Calculated properties

formula & symmetry & system & experiment & method & result \\
\hline
CuPt$_7$ & Fm-3m & -1% uniaxial strain along [110] & unstrained CuPt7 (Fm-3m): volume = 14.77 Å³/atom (diffraction) & EAM (force field) & cell volume per atom 14.4 Å3/atom \\
Ge$_2$SSe & R-3m & - & - & DFT (r2SCAN) & formation enthalpy -0.14 eV atom⁻¹ \\
antifluorite Li2Se & Fm-3m & - & - & PET-OMAD-S+D3(BJ) (machine-learned potential) & K$_0$ 37 GPa \\
wurtzite AlSb & P63mc & -1.2% biaxial strain in the (11-20) plane & unstrained AlSb (F-43m): volume = 28.86 Å³/atom (diffraction) & MACE-MPA-0 (machine-learned potential) & cell volume per atom 29.5 Å3/atom \\